Crystal & Space group & System & Method & Volume [Å³ per atom] & observed \\
\hline
MnCoPtNi & Pmmm, no. 47 & biaxially strained by -1.5% in the (001) plane & MACE-MPA-0 (machine-learned potential) & 12.7 & - \\
c-zirconium(IV) nitride & - & - & PET-OMat-S (machine-learned potential) & 11.2 & volume 10.94 Å³/atom (diffraction) \\
La$_3$YO & Pm$\bar{3}$m, no. 221 & - & BEEF-vdW & 28.3 & - \\
AgAuO$_2$ & Pmmm, no. 47 & - & DFT-r2SCAN & 15.1 & - \\